Computed values

v2-sregTM run on Pt3ZnGa2 (P4/mmm, No. 123) finished: density of states within about 0.2 eV of the Fermi level = 0.301 states/eV per atom
OFR2 run on FeGeN2 (P63/mmc, No. 194) finished: net moment = 0.45 μB per atom
DFT-PBEsol run on Ba2AuP (Fm-3m, No. 225) (remark: doubtful) finished: static permittivity = 38.4
DFT-HSE06 run on Ba2WO5 (Pnma, No. 62), +2% uniaxial strain along [001] finished: calculated smallest direct gap = 4.316 eV [expt.: unstrained Ba2WO5 (Pnma): band gap = 3.9 eV (powder, UV-vis diffuse reflectance)]